DFT results

FeCa3O5 [P63/mmc, hexagonal] was studied in DFT-r2SCAN, where its volume per atom equals 12.8 A^3/atom. Al3O4 [C2/c, monoclinic] was studied in DFT-r2SCAN, where its volume per atom equals 9.0 A^3/atom. Al12V3Ta [P42/mnm, tetragonal] was studied in DFT-PBEsol, where its volume per atom equals 14.7 A^3/atom. VCeO4 [C2/m, monoclinic] was studied in DFT-r2SCAN, where its volume per atom equals 15.2 A^3/atom. In experiments on VCeO4 (I41/amd), the volume is 14.73 Å³/atom (diffraction). Within r2SCAN+rVV10, SnHfO3 [R-3, rhombohedral] is found to have a volume per atom of 17.0 A^3/atom. MgLiP [P63mc, hexagonal] was studied in DFT-r2SCAN, where its volume per atom equals 18.0 A^3/atom. Lu2Sr2O5 [P21/m, monoclinic] was studied in DFT-r2SCAN, where its volume per atom equals 14.7 A^3/atom. Fe4TaSi [Cmc21, orthorhombic] was studied in DFT-r2SCAN, where its volume per atom equals 12.6 A^3/atom. Within r2SCAN+rVV10, InCuGe2P4 [Pc, monoclinic] is found to have a volume per atom of 20.4 A^3/atom. Within DFT-r2SCAN, In2MnV [P4/mbm, tetragonal] is found to have a volume per atom of 18.6 A^3/atom. Within r2SCAN+rVV10, GeO [Pnma, orthorhombic] is found to have a volume per atom of 15.4 A^3/atom. RuTiS3 [Pna21, orthorhombic] was studied in r2SCAN+rVV10, where its volume per atom equals 16.3 A^3/atom. Within DFT-r2SCAN, GeRuSiO6 [P1, triclinic] is found to have a volume per atom of 11.2 A^3/atom. Within r2SCAN+rVV10, Ge2TeS6 [C2/c, monoclinic] is found to have a volume per atom of 23.1 A^3/atom. Within r2SCAN+rVV10, LaSc2NbS6 [Cmcm] (no spin) is found to have a volume per atom of 22.9 A^3/atom. Nb6Si [C2/m, monoclinic] was studied in DFT-r2SCAN, where its volume per atom equals 17.6 A^3/atom.